Crystal; Symmetry; Case; observed; Theory; Remark; Result
YSc2In2N5; Cmcm; -; -; SevenNet-l3i5 (machine-learned potential); -; E_f -0.96 eV per atom
Sr2CuAsO6; Fm-3m, no. 225; -; -; DFT-PBEsol; -; "crystallographic density Dx 6.023 g/cc; ⟨dNN⟩ 2.042 Å; unit-cell parameter a 7.673 Å; ⟨dNN⟩ (As site, 6-fold coordination) 1.859 Å"
HfC; P63mc, no. 186; -; -; DFT-r2SCAN; -; theoretical energy gap 1.08 eV
LiAgGa2; Fm-3m, no. 225; -; -; DFT-r2SCAN; without LO-TO splitting; maximum zone-center phonon frequency (no LO-TO splitting) 299 cm-1
HfTiGe2; Cmmm, no. 65; -; -; DFT (LDA); -; E_f -0.54 eV per atom
IrRhPt6; P-6m2, no. 187; ε_biax = -2.4% in the (0001) plane; -; DFT-r2SCAN; -; lattice strain Δd/d0 of the (0001) planes 2.342 %
GaSb; -; -; -; DFT-PBEsol; -; cell volume per atom 28.5 Å³/atom
Sc2Se2Te; R3m, no. 160; ε_biax = -1.5% in the (0001) plane; -; MACE-MPA-0+D3(BJ) (machine-learned potential); without LO-TO splitting; maximum zone-center phonon frequency (no LO-TO splitting) 275 cm-1
NiPt; P-6m2, no. 187; -; Ni0.5Pt0.5 (alloy, Fm-3m): ordered moment = 0.28 μB (for Ni, magnetic diffuse neutron scattering); LAK; -; "average DOS within approximately ±0.2 eV of the Fermi level 0.844 states/eV per atom; average vF 3.863 10⁵ m/s; degree of spin polarisation around EF -64.97 %; largest on-site spin moment 1.014 Bohr magnetons"
bcc Fe; -; -; volume = 11.73 Å³/atom (diffraction); revTPSS; -; cell volume per atom 10.9 Å³/atom
GeSiS4; I-4, no. 82; +3% [001] uniaxial strain; -; PBE+D3; -; "ΔE vs. the undeformed cell 1.347 meV atom⁻¹; uniaxial stress (tension positive) 0.637 GPa"
InVC2; R3m, no. 160; -; -; PET-MAD-S 1.6 (machine-learned potential); -; cell volume per atom 13.9 Å³/atom
TaNbS5; Pmm2; -; -; DFT-r2SCAN; -; "crystallographic density Dx 3.557 g/cc; ⟨dNN⟩ 2.258 Å; unit-cell parameter a 4.577 Å; cell parameter along the b axis 14.51 Å; lattice parameter c 6.103 Å; avg. 1NN shell distance (S site) 2.506 Å"
PbRu2SnO6; P4/mmm, no. 123; -; -; DFT-PBE; -; cell volume per atom 12.5 Å³/atom
Y3ScO6; R3; -; -; DFT-r2SCAN; -; theoretical energy gap 5.08 eV
corundum-type In2O3; R-3c, no. 167; -; -; DFT-PBE; doubtful; hole effective mass (harmonic mean over directions) 1.681 m_0
4H-ZnS; P63mc; -1.5% biaxial strain in the (0001) plane; unstrained ZnS (4H, P63mc): band gap = 3.85 eV; HSE06@PBE; -; theoretical smallest direct gap 3.234 eV
RuNiAl2; P4/mmm; -1.5% uniaxial strain along [100], other dimensions held; -; revPBE; -; "average DOS within approximately ±0.2 eV of the Fermi level 0.345 states/eV per atom; average vF 5.360 10⁵ m/s"
Hf2SSeTe2; P3m1, no. 156; P3m1 site ordering, fraction of unlike pairs = 30%; -; PBE+D3(BJ); -; E_f -1.15 eV per atom
Cd2Zn2S3Se; P3m1, no. 156; ε_biax = +1.5% in the (0001) plane; -; MACE-MPA-0 (machine-learned potential); -; "ΔE vs. the undeformed cell 3.163 meV atom⁻¹; ⟨σ∥⟩ (tension positive) 1.379 GPa"
PdNiGe2; P4mm, no. 99; -; -; DFT-r2SCAN; -; theoretical energy gap 0.00 eV
Ga3BSb4; R3m; -; -; DFT-PBEsol; -; average DOS within approximately ±0.2 eV of the Fermi level 0.043 states/eV per atom
LuScO3; R3m; +3% uniaxial strain along [0001], other dimensions held; -; DFT-PBEsol; -; "⟨dNN⟩ 2.094 Å; shortest O–X distance (X in the first shell) 2.012 Å; distance from oxygen to the furthest atom in its first coordination sphere 2.307 Å"
GaS; -; atomically thin sheet, using the GaSe cell parameters; -; PW91; -; lowest zone-centre optic mode frequency (negative when imaginary) 67.30 cm-1
BiTaO4; Cmmm, no. 65; -; -; SevenNet-0 (machine-learned potential); -; E_f -2.15 eV per atom
Sn2GeSiO8; Pmmm, no. 47; -; -; DFT-PBE; -; theoretical smallest direct gap 0.936 eV
Ga5AlP3As3; Pm, no. 6; +3.6% (010) biaxial strain, out-of-plane dimension fixed; -; PBEsol+D3(BJ); -; theoretical smallest direct gap 0.285 eV
TiSiC2; P3m1; -; -; DFT-PBEsol; -; cell volume per atom 11.6 Å³/atom
Hf2ZrGeO8; P2/m; -0.5% biaxial strain in the (001) plane; -; DFT-r2SCAN; -; theoretical energy gap 3.24 eV
ilmenite-type MnNiO3; -; uniaxial strain ∥ [1-100]: +4.5%, transverse dimensions constant; MnNiO3 (rhombohedral, R-3): band gap = 2.2 eV (nanostructure, UV-visible absorption); PW91; not the ground state; theoretical energy gap 0.42 eV
Ta5Nb2Ru7; P4/mmm, no. 123; ε_biax = +3% in the (001) plane; -; DFT-PBEsol; -; "unit-cell parameter a 3.113 Å; lattice parameter c 22.96 Å; crystallographic density Dx 13.42 g/cc; ⟨dNN⟩ 2.700 Å; shortest Ta–X distance (X in the first shell) 2.641 Å; distance from tantalum to the furthest atom in its first coordination sphere 3.298 Å"
Al5P2As3; R3m, no. 160; -; -; RPBE; -; cell volume per atom 23.1 Å³/atom